Crystal; Space group; System; Method; Remark; Result; experiment
Cu2TlAlSe4; I-42m; -; r2SCAN meta-GGA; without LO-TO splitting; highest-frequency Γ mode without LO–TO splitting 371 cm-1; -
MgZn6S6Se; R3m, no. 160; -; DFT (PBEsol); -; "c33 132.6 GPa; c44 22.67 GPa; Poisson's ratio (Hill) 0.324; longitudinal wave velocity of the polycrystalline aggregate 5.241 km s⁻¹; aggregate shear-wave velocity VS 2.675 km s⁻¹; Debye temperature from elastic wave velocities 328.1 K"; -
orthorhombic gallium sesquiselenide; -; -; r2SCAN meta-GGA; -; compression modulus 34 GPa; Ga2Se3 (Cc): bulk modulus 51 GPa (powder, high-pressure X-ray diffraction)
BiCaBaF; P4/nmm, no. 129; -; r2SCAN meta-GGA; -; "mass density 5.496 g/cm^3; mean nearest-neighbour distance 2.950 Å; lattice parameter along the a axis 4.994 Å; average distance from the Ca site to its 8 nearest neighbors 3.354 Å"; -
Al3Pt2Ru; P4/mmm, no. 123; -; HSE06 hybrid DFT; -; volume per atom 13.8 Å3/atom; -
InTi3N; Pm-3m, no. 221; -; N12; -; volume per atom 14.2 Å3/atom; -
MoNb5; Cmmm, no. 65; -; HSE06 hybrid DFT; -; lowest q = 0 optical phonon frequency ν_opt (minus sign if imaginary) 117.2 cm-1; -
L12 Pd3Ti; -; -; PET-OMat-S (machine-learned potential); without LO-TO splitting; highest-frequency Γ mode without LO–TO splitting 205 cm-1; -
Be2Si2P3Sb; C2, no. 5; -; HSE06 hybrid DFT; without LO-TO splitting; highest-frequency Γ mode without LO–TO splitting 590 cm-1; -
SrCaPt2Ga; Imm2; -; DFT (PBEsol); without LO-TO splitting; highest-frequency Γ mode without LO–TO splitting 216 cm-1; -
Ge3Ga3Sb3SeS2; P31m, no. 157; +1% [11-20] uniaxial strain; r²SCAN+D3(BJ); -; "unit-cell parameter c 7.929 Å; mass density 4.907 g/cm^3; mean nearest-neighbour distance 2.467 Å; distance from antimony to the closest atom in its first coordination shell 2.596 Å; d_max from Sb to its first coordination shell 2.605 Å; mean transverse normal strain -0.349 %"; -
GaRhWTi; Imm2, no. 44; -; HISS; -; average DOS within approximately ±0.4 eV of the Fermi level 0.952 states/eV per atom; -